IrNiCuAl3 (space group P4mm) was studied in PBE, where its density of states within about 0.2 eV of the Fermi energy equals 0.243 states/eV per atom.
D019 YAl3 (space group P63/mmc) was studied in PBE, where its density of states within about 0.2 eV of the Fermi energy equals 0.340 states/eV per atom.
Within PBE, the MoSi2-type Ti2Zn(110) surface (6.4 Å thick layer) is found to have a density of states within about 0.2 eV of the Fermi energy of 1.616 states/eV per atom.
Within LDA, Ti2MoAl (space group Fm-3m, No. 225) is found to have a density of states within about 0.2 eV of the Fermi energy of 0.686 states/eV per atom and a mean Fermi velocity ⟨v_F⟩ of 3.258 10⁵ m/s.
Si2CGe (space group Pmn21) was studied in PBE, where its density of states within about 0.2 eV of the Fermi energy equals 0.112 states/eV per atom.
ZnPb (space group Pm-3m, No. 221) was studied in r2SCAN, where its density of states within about 0.2 eV of the Fermi energy equals 0.458 states/eV per atom and its mean Fermi velocity ⟨v_F⟩ equals 12.68 10⁵ m/s.
Within PBE, the (001) surface plane of monteponite (CdO) (11.9 Å thick layer) (remark: doubtful) is found to have a density of states within about 0.2 eV of the Fermi energy of 0.061 states/eV per atom.
Within LDA, the TiSe(100) surface (space group Pnma, No. 62) (16.0 Å thick layer) (remark: doubtful: the cells may differ in a second way, such as a distortion that only some of them made, so their differences needn't come from the stated change) is found to have a density of states within about 0.2 eV of the Fermi energy of 0.851 states/eV per atom.
Within PBE, SiC (space group P63/mmc) is found to have a density of states within about 0.2 eV of the Fermi energy of 0.116 states/eV per atom.
Within rev-vdW-DF2, MnFeP2S6 (space group C2, No. 5) is found to have a density of states within about 0.2 eV of the Fermi energy of 0.744 states/eV per atom, a degree of spin polarisation around E_F of -2.31 % and a highest spin moment of any atom of 3.861 Bohr magnetons.
Within LDA, a film with its surfaces parallel to the (100) planes of In (approximately 8 Å thick) (remark: doubtful) is found to have a density of states within about 0.2 eV of the Fermi energy of 0.374 states/eV per atom.
the CoNi2Si6(11-20) surface (space group P-3m1, No. 164) (3.8 Å thick layer) was studied in PBE (remark: doubtful), where its density of states within about 0.2 eV of the Fermi energy equals 0.436 states/eV per atom.
the LaNiBP(100) surface (space group P4/nmm, No. 129) (10.1 Å thick layer) was studied in PBE, where its density of states within about 0.2 eV of the Fermi energy equals 0.432 states/eV per atom.
Within PBE, LaMn2Si2 (space group I4/mmm, No. 139) is found to have a density of states within about 0.2 eV of the Fermi energy of 0.616 states/eV per atom, a degree of spin polarisation around E_F of -14.23 % and a highest spin moment of any atom of 1.936 Bohr magnetons. Experimentally, it has an ordered moment of 2.4 μB (for Mn, roughly, the total moment in a canted structure, at 2 K, by neutron diffraction).
Within PBEsol, the HfZrSi2(100) surface (space group Pmn21, No. 31) (7.5 Å thick layer) is found to have a density of states within about 0.2 eV of the Fermi energy of 0.451 states/eV per atom.
Within PBEsol, the rock-salt TiN(001) surface (10.5 Å thick layer) is found to have a density of states within about 0.2 eV of the Fermi energy of 0.419 states/eV per atom.
The (110) surface of NbCo2Al (space group P4/mmm) (7.9 Å film) was studied in PBE, where its density of states within about 0.2 eV of the Fermi energy equals 1.114 states/eV per atom.
A two-dimensional (2D) nanosheet of 2H-LaBr2 (space group P63/mmc, No. 194) (1-layer slab) was studied in PBE+D3(BJ), where its density of states within about 0.2 eV of the Fermi energy equals 1.482 states/eV per atom.
A two-dimensional (2D) nanosheet of O1-CoO2 (1-layer slab) was studied in LDA, where its density of states within about 0.2 eV of the Fermi energy equals 0.789 states/eV per atom, its degree of spin polarisation around E_F equals -62.34 % and its highest spin moment of any atom equals 0.703 Bohr magnetons.
Within LDA, the (101) surface of γ-TiAl (space group P4/mmm) (6.9 Å film) is found to have a density of states within about 0.2 eV of the Fermi energy of 1.279 states/eV per atom.
Within PBEsol, the (100) surface of rutile WO2 (space group P42/mnm) (10.0 Å film) is found to have a density of states within about 0.2 eV of the Fermi energy of 0.331 states/eV per atom.
the Fe2Co(010) surface (space group Fmmm, No. 69) (7.9 Å thick layer) was studied in PBEsol, where its density of states within about 0.2 eV of the Fermi energy equals 0.938 states/eV per atom, its degree of spin polarisation around E_F equals -51.14 % and its highest spin moment of any atom equals 2.683 Bohr magnetons.
Within PBE, the (11-20) surface of TiW2 (space group P-3m1) (11.1 Å film) is found to have a density of states within about 0.2 eV of the Fermi energy of 1.038 states/eV per atom.
the NbW(010) surface (space group Cmme, No. 67) (9.1 Å thick layer) was studied in LDA, where its density of states within about 0.2 eV of the Fermi energy equals 0.944 states/eV per atom.